Formula  Space group  Case  Method  Remark  Result  experiment
TiWO₅(100)  Pmn2₁  5.7 Å thin film  DFT (PBEsol)  -  ionisation energy 7.1 eV  -
CoPt₂Cu  Pmmm  -  revPBE  -  calculated VBM–CBM gap 0.0 eV  -
titanium monosilicide (TiSi)  Cmmm  (010) surface plane, 4.1 Å thin film  DFT (PBE)  -  vacuum work function 3.6 eV  -
MoSi2-type Hf₂Cu  I4/mmm  neutral point defect Cu_{Hf}, Cu-rich chemical potentials, 27 atoms per supercell, biaxial ε_∥ = -1% in (001)  r2SCAN meta-GGA  doubtful: it includes the strain energy of another functional's geometry  formation energy 1.1 eV  -
Mo7CrN8  Cm  F substituting for N (site 5 of 6), 1 in 16  r2SCAN meta-GGA  -  electronic DOS in a window of about ±0.4 eV centered on the Fermi energy 0.361 states/eV per atom; spin polarisation in the vicinity of the Fermi level 0.67 %; net spin magnetisation per cell 2.05 μB; largest atomic spin magnetic moment 1.929 μB  -
HfSnS₂Se₂  Pm  ultrathin sheet, 1L  DFT-LDA  doubtful: it includes the strain energy of another functional's geometry  formation enthalpy -0.9 eV atom⁻¹  -
MoReS₃Se  Pm  ultrathin sheet, 1L  PBE+D3(BJ)  -  calculated VBM–CBM gap 0.0 eV  -
Cs4Bi2AsCl3  Cm  -  r2SCAN meta-GGA  -  density 3.834 g/cm³; mean NN distance 3.121 angstrom; unit cell dimension a 11.88 angstrom; b lattice parameter 9.944 angstrom; unit-cell parameter c 9.505 angstrom; angle β between the conventional lattice vectors a and c 119.3 degrees  -
Sn2SiGeO8  Immm  -  MACE-MPA-0 (machine-learned potential)  doubtful: the cell and its end members may not have kept one structure  alloy formation enthalpy from the Immm parent compounds SnGeO₄ and SnSiO₄ -10.62 meV per atom  -
ordered Hg₀.₂₅Mg₀.₁₂₅Zn₀.₆₂₅S₀.₅Te₀.₅  P1  -  TPSS  doubtful: the gap is so narrow that the bands may be crossed or inverted  calculated VBM–CBM gap 0.1 eV  -
BiSbSeTe2  R3m  -  HSE06@PBE  doubtful: the gap is so narrow that the bands may be crossed or inverted  calculated E_g^dir 0.040 eV  -
Al3InP3As  Amm2  -  PBE+D3  doubtful: it includes the strain energy of another functional's geometry  formation enthalpy -0.5 eV atom⁻¹  -
ordered TiSi₀.₅Ge₀.₅  Cmmm  -  DFT (PBE)  doubtful: it includes the strain energy of another functional's geometry  formation enthalpy -0.5 eV atom⁻¹  -
AgCu3O2  R-3m  (0001) surface, 12.5 Å film  DFT-LDA  -  ionisation energy 5.8 eV  -
manganese monotelluride (MnTe)  P6₃/mmc  (112̄0) surface plane, 6.2 Å thin film  HSEsol  not the ground state  net magnetization 2.3 μB/atom  -
tungsten mononitride (WN)  P6₃mc  -  DFT (PBE)  -  formation enthalpy -0.1 eV atom⁻¹  WN (phase not stated): formation enthalpy -24 kJ/mol
Ca₂NI  R3̄m  neutral point defect V_{I}, 28 atoms per supercell  DFT (PBE)  -  calculated widest band gap in the vicinity of the Fermi level 1.521 eV; calculated gap between the highest occupied and lowest unoccupied levels 0.439 eV  -
hexagonal Mn₃Sn  -  point defect Al_{Sn}, substituted fraction x = 1/6  DFT-LDA  -  electronic DOS in a window of about ±0.4 eV centered on the Fermi energy 0.963 states/eV per atom; spin polarisation in the vicinity of the Fermi level -41.29 %; net spin magnetisation per cell 61.12 μB; largest atomic spin magnetic moment 3.577 μB  -
tungsten(IV) telluride (WTe₂)  -  neutral point defect W_{Te} in a sheet, 36 atoms per supercell  HSE06 hybrid DFT  -  calculated widest band gap in the vicinity of the Fermi level 0.548 eV; net spin magnetisation per cell 2 μB; largest atomic spin magnetic moment 1.110 μB  -
ordered MoSeS₀.₅Te₀.₅  -  ultrathin sheet  DFT (PBEsol)  -  formation enthalpy -0.6 eV atom⁻¹  -
MnCdV2O7  C2  -  r²SCAN+rVV10  -  formation enthalpy -2.3 eV atom⁻¹  -
ZrO2  Pca21  (100) surface, 10.6 Å film  PBE0@PBE  -  calculated VBM–CBM gap 6.4 eV  bulk ZrO2 (phase not stated): band gap 5.8 eV
MgZn₂O₃  R3  neutral point defect V_{Mg} (site 1 of 2), 24 atoms per supercell  r2SCAN meta-GGA  -  average outward breathing displacement of the defect's nearest neighbours 0.215 angstrom; maximum host-atom displacement 0.232 angstrom  -
C14 YOs2  P63/mmc  Hf substituting for Y, 1 in 12  rev-vdW-DF2  doubtful: it includes the strain energy of another functional's geometry  substitution energy -0.1 eV  -
Sc₆YGaN₈  P1̄  -  DFT (PBEsol)  doubtful: it relaxed to a cell whose proportions differ from the given one's by over 8%  formation enthalpy -1.8 eV atom⁻¹  -
hafnium(IV) chloride (HfCl₄)  P1̄  -  HSE06@PBE  -  calculated widest band gap in the vicinity of the Fermi level 5.449 eV; calculated gap between the highest occupied and lowest unoccupied levels 5.449 eV  -
La3YO6  Pm  F substituting for O (site 1 of 6), 8.33% F  DFT (PBEsol)  -  unit cell dimension a 5.964 angstrom; b lattice parameter 3.898 angstrom; unit-cell parameter c 6.634 angstrom; average of the 4 shortest interatomic distances from the doping site 2.427 angstrom; atomic volume change ΔΩ/Ω_0 0.830 %  -
ordered Ba₀.₅Sr₀.₅TiO₃  I4mm  -  r2SCAN meta-GGA  -  formation enthalpy -3.4 eV atom⁻¹  -
VSnS₃Se  P2₁/m  ultrathin sheet, N = 2 layers  r2SCAN meta-GGA  -  electronic DOS in a window of about ±0.2 eV centered on the Fermi energy 0.434 states/eV per atom; spin polarisation in the vicinity of the Fermi level 62.34 %; largest atomic spin magnetic moment 1.232 μB  -
2H-molybdenum(IV) sulfide  P6₃/mmc  point defect I_{S}, +1% (0001) epitaxial strain, dopant fraction 1/16  PBE+D3(BJ)  -  calculated widest band gap in the vicinity of the Fermi level 0.385 eV; calculated gap between the highest occupied and lowest unoccupied levels 0.000 eV  -
ordered MoS₁.₅Se₀.₅  P3m1  neutral point defect Sᵢ, 24 atoms per supercell  PBE+D3(BJ)  -  calculated widest band gap in the vicinity of the Fermi level 0.342 eV; calculated gap between the highest occupied and lowest unoccupied levels 0.342 eV  MoS1.5Se0.5 (alloy, P63/mmc): optical gap 1.79 eV (1 layer, photoluminescence)
C15 CaAl2  Fd-3m  Zn substituting for Al, 1 in 16  DFT (PBEsol)  -  electronic DOS in a window of about ±0.4 eV centered on the Fermi energy 0.526 states/eV per atom  -